Computed values

Crystal; Space group; System; Method; Remark; Result; lab value
SrCaYTaO6; P-1; (112) surface; DFT-r2SCAN; -; surface energy 1.3 J/m2; -
2H-molybdenum diselenide; -; -; DFT-HSE06; -; calculated band gap 1.6 eV; band gap = 1.08 eV (2H, 300 K, photocurrent spectroscopy)
K3CuF6 (potassium hexafluorocuprate(III)); Ia-3; -; DFT-r2SCAN; -; formation energy -2.5 eV/atom; -
Ag5AuAl4Si4O18; I4_1/amd; -; DFT-r2SCAN; -; volume 18 Å³/atom; -
HfOI2; Immm; -; DFT-HSE06; -; calculated band gap 2.2 eV; -
Cu2ZnSnSeS3; P1; -; DFT-r2SCAN; -; energy of the cheapest swap of two unlike atoms 0.22 eV; -
MgTe (magnesium telluride); P3m1; -; r2SCAN+rVV10; -; calculated band gap 2.8 eV; MgTe (F-43m): band gap = 3.5 eV (quoted in the Experimental column of Table 1)
Ba7Bi8TeCl40; P2; spin-unpolarized; HSEsol; -; calculated band gap 2.1 eV; -
SnTe3; R-3m; (10-14) surface; DFT-r2SCAN; -; work function 4.5 eV; -
CaY2O2; I4/mmm; -; r2SCAN+rVV10; -; volume 26 Å³/atom; -
(112)-oriented Ba2LuBO2N2 surface; C2/m; -; DFT-r2SCAN; -; surface energy 0.9 J/m2; -
NiV2O6 (nickel metavanadate); C2/m; (001) face; r2SCAN+U+rVV10; -; "semilocal ionisation energy 7.07 eV; semilocal electron affinity 4.55 eV"; -
KIr2As2; I4/mmm; -; DFT-r2SCAN; -; volume 22 Å³/atom; -
Ti2PN; P63/mmc; -; DFT-r2SCAN; -; bulk modulus 208 GPa; -
Cu28SiO4; P-43m; (100) surface, slab: large; RPBE; relaxed again to a volume 8% larger than its try's; "adsorption energy of H by RPBE -0.06 eV; adsorption energy of Cl by RPBE -0.98 eV; adsorption energy of H less that of Cl by RPBE 0.91 eV"; -
Y2CoOs3Si4; P-4m2; -; DFT-r2SCAN; -; volume 16 Å³/atom; -
Sr4PbO5; I4/m; -; DFT-HSE06; -; formation energy -2.4 eV/atom; -
Y8C5; C2/m; -; DFT-r2SCAN; with most of the surface rearranged; "elongation of the equilibrium shape 1.04; flatness of the equilibrium shape 1.46; share of the equilibrium shape on its main form of face 31 %; mean surface energy of the equilibrium shape 0.98 J/m²; formation energy of a 5 nm particle -0.197 eV per atom; sphericity of the equilibrium shape 0.87"; -
CaIn2O4 (calcium indate); Fd-3m; hydrogen in an interstitial position; derived from the study of a defect (r2SCAN, against HSE06's band edges), and from the study of self-trapping (r2SCAN, with the carrier's self-interaction removed); -; cost of replacing a hole by a proton -1.17 eV; -
Ba6ScAl4IrO15; Pc; -; DFT-HSE06; -; "calculated least direct gap 3.13 eV; calculated band gap with spin-orbit coupling 2.89 eV"; -
Ca3LaH9; P3m1; -; HISS; -; "calculated band gap by HISS 2.35 eV; calculated excess of the least direct gap over the band gap by HISS 0.38 eV"; -
CsSc4FeOsTe2; P4/mmm; double counting: fixed, kelvin: 1000; r2SCAN+DMFT at 1000 K with a fixed double counting; -; magnetic ions' share of the states at the poorer edge of the gap by DMFT, taken as 0 if there is no gap or a wide band sets it 0.00 %; -
Na3Ga(HPO4)(PO4)(OH); C2/m; -; DFT-r2SCAN; -; bulk modulus 65 GPa; -
AlIr2O6; P2_1/c; -; DFT-r2SCAN; -; "density 9.32 g/cm³; energy above competing phases 11 meV/atom; cohesive energy 5.44 eV/atom; states at Fermi level 0.33 per eV per atom"; -